Benchmark for C11H19N3O3 (P1)

Volume. Calculations give 8.23 Å³/atom with r2SCAN+rVV10. In the lab it is 8.81 Å³/atom (160 K, diffraction).